DFT results

| crystal | symmetry | theory | volume per atom [A^3/atom] | expt. |
|---|---|---|---|---|
| Ni₃CuGe₂ | P6/mmm, no. 191 | PBEsol | 13 | - |
| Ti₂MoSi | Ama2, no. 40 | r2SCAN | 15 | - |
| BiSbB₃N₃ | P3, no. 143 | rev-vdW-DF2 | 18 | - |
| ordered CdSe₀.₂₅S₀.₇₅ | P4̄m2, no. 115 | r²SCAN+rVV10 | 26 | - |
| CaYTa₂O₃N₃ | R3, no. 146 | HSE06 | 12 | - |
| Cs2ZnSnTe4 | Fddd | r²SCAN+rVV10 | 42 | - |
| CaHgSe₂ | R3̄m, no. 166 | r2SCAN | 25 | - |
| Al₂HfTi₅N₉H₂ | P3m1, no. 156 | r2SCAN | 10 | - |
| Mg2Si5O12 | P2/c | r2SCAN | 11 | - |
| TiNbCd₂ | P4mm, no. 99 | r2SCAN | 19 | - |
| V2P3 | C2/m | r2SCAN | 13 | - |
| K₂CuInSb₂ | Ibam, no. 72 | r²SCAN+rVV10 | 29 | - |
| Na₃GaP₂ | Ibam, no. 72 | r²SCAN+rVV10 | 22 | - |
| Be₂Ga₂O₅ | Ima2, no. 46 | PBEsol | 9 | - |
| Ti₅Sb₃ | P6₃/mcm, no. 193 | r2SCAN | 19 | Ti5Sb3 (Pnma): volume 19.00 Å³/atom (diffraction) |
| OF₂ | Imm2, no. 44 | r²SCAN+rVV10 | 14 | - |
| Sc2Cu3Zn8Al6 | R-3m | PBEsol | 15 | - |
| HgGaAsBr₂ | Fddd, no. 70 | r²SCAN+rVV10 | 28 | - |
| HfNH | R3̄m, no. 166 | r²SCAN+rVV10 | 10 | - |
| RbBiO₂ | Pbcm, no. 57 | r²SCAN+rVV10 | 22 | - |
| LaNdRhIrO₆ | Cm, no. 8 | r2SCAN | 12 | - |
| Mn2GeAs3 | Imm2 | r2SCAN | 23 | - |
| Ba₃PbSe₄ | Pm3̄m, no. 221 | r²SCAN+rVV10 | 34 | - |
| LaFe3IrSb12 | R-3 | r2SCAN | 23 | - |
| Ga₁₁Ti₂V₁₁O₄₈ | P1, no. 1 | r2SCAN | 10 | - |
| Ti₂Ta₂O₉ | I4₁/amd, no. 141 | r2SCAN | 13 | - |
| HgCd₂BeTe₄ | Pmm2, no. 25 | r²SCAN+rVV10 | 31 | - |
| ErMn₄Fe₂Sn₆ | Cmm2, no. 35 | r2SCAN | 19 | - |
| Sc6CoTe2 | P-62m | LDA | 20 | - |
| Cs₃KSnO₄ | P2₁/c, no. 14 | r2SCAN | 24 | - |
| Ti₃Po₂O₁₀ | C2/c, no. 15 | r2SCAN | 12 | - |
| Zn2W3O8 | P213 | r²SCAN+U | 12 | - |